At the DFT-PBEsol level, YHfCoAs₂ (101̄0) [P6₃mc, hexagonal] (10.4 Å slab) shows a calculated band gap of 0.00 eV.
According to hybrid DFT (HSE06), Al₂BP₃ (100) [Imm2, orthorhombic] (7.2 Å slab) has a calculated band gap of 1.59 eV.
According to DFT (r2SCAN), the (100) surface of ScSeS [P21] (7.4 Å film) (remark: doubtful: the cells may differ in a second way, such as a distortion that only some of them made, so their differences needn't come from the stated change) has a calculated band gap of 1.45 eV.
At the HISS level, V₃W₂Al [P4/mmm, tetragonal] shows a calculated band gap of 0.00 eV.
At the hybrid DFT (HSE06) level, BaMnIrAs₂ (100) [I4̄m2, tetragonal] (5.9 Å slab) (remark: not the ground state) shows a calculated band gap of 0.00 eV.
According to HSEsol, the (110) surface of Mg2Cr2O7 [C2/m] (14.8 Å film) (remark: doubtful: the cells may be in different spin or electronic states, so their differences needn't come from the stated change) has a calculated band gap of 1.56 eV.
At the DFT-PBEsol level, SrLa₄Ag₅ [P4/mmm, tetragonal] shows a calculated band gap of 0.00 eV.
According to hybrid DFT (HSE06), InAlO₃ (112̄0) [R3c, rhombohedral] (5.1 Å slab) has a calculated band gap of 3.16 eV.
According to hybrid DFT (HSE06), VPd2NiGe2 [P-4m2] has a calculated band gap of 0.00 eV.
According to TASK, the (110) surface of HfNbMnCo [F-43m] (4.3 Å film) has a calculated band gap of 0.00 eV.
At the hybrid DFT (HSE06) level, Mg₂Ti₄CN (112̄0) [P3̄m1, trigonal] (7.6 Å slab) shows a calculated band gap of 0.00 eV.
At the hybrid DFT (HSE06) level, the (001) surface of Pt2AuAg8 [C2/m] (18.3 Å film) shows a calculated band gap of 0.00 eV.
According to DFT-PBEsol, Ag₄Al₇ [C2/m, monoclinic] has a calculated band gap of 0.00 eV.
At the hybrid DFT (HSE06) level, ordered In₀.₆Al₀.₄P (010) [Cm, monoclinic] (4.0 Å slab) shows a calculated band gap of 2.71 eV. Experiment gives In0.6Al0.4P (alloy, P63mc) a band gap of 2.23 eV (nanostructure, 300 K, photoluminescence).
According to TM, a 2D form of ZnPS₃ [P1̄, triclinic] (1-layer slab) has a calculated band gap of 3.35 eV. Experiment gives bulk ZnPS3 (C2/m) a band gap of 3.3 eV (optical absorption).
According to DFT (LDA), the (11-20) surface of HgPbO3 [R-3] (5.8 Å film) has a calculated band gap of 0.70 eV.
According to HSE06+D3, a 2D form of ordered HfS₀.₅Se₁.₅ [Pmn2₁, orthorhombic] (1-layer slab) has a calculated band gap of 1.35 eV. Experimentally, bulk HfS0.5Se1.5 (alloy, P-3m1) has a band gap of 1.35 eV (300 K, optical absorption edge).
At the r2SCAN+rVV10 level, Co₂AgAl (112̄0) [P3m1, trigonal] (6.7 Å slab) shows a calculated band gap of 0.00 eV.
At the DFT (LDA) level, a sheet of In3GaSe4 [Cm] (1 layer) shows a calculated band gap of 1.40 eV.
At the hybrid DFT (HSE06) level, the (110) surface of Sr2Ru3O8 [C2/m] (5.4 Å film) shows a calculated band gap of 1.68 eV.
At the HISS level, La₃Co₂Ge₄ [C2/m, monoclinic] shows a calculated band gap of 0.00 eV.
At the hybrid DFT (HSE06) level, ordered Ba₀.₅Ca₀.₅ (100) [P4/nmm, tetragonal] (7.0 Å slab) shows a calculated band gap of 0.00 eV.
At the hybrid DFT (HSE06) level, Ba₄Sr₄Ca₅ (101) [I4/m, tetragonal] (5.5 Å slab) shows a calculated band gap of 0.00 eV.
According to HISS, MgZnScAs₂ [P3m1, trigonal] has a calculated band gap of 0.00 eV.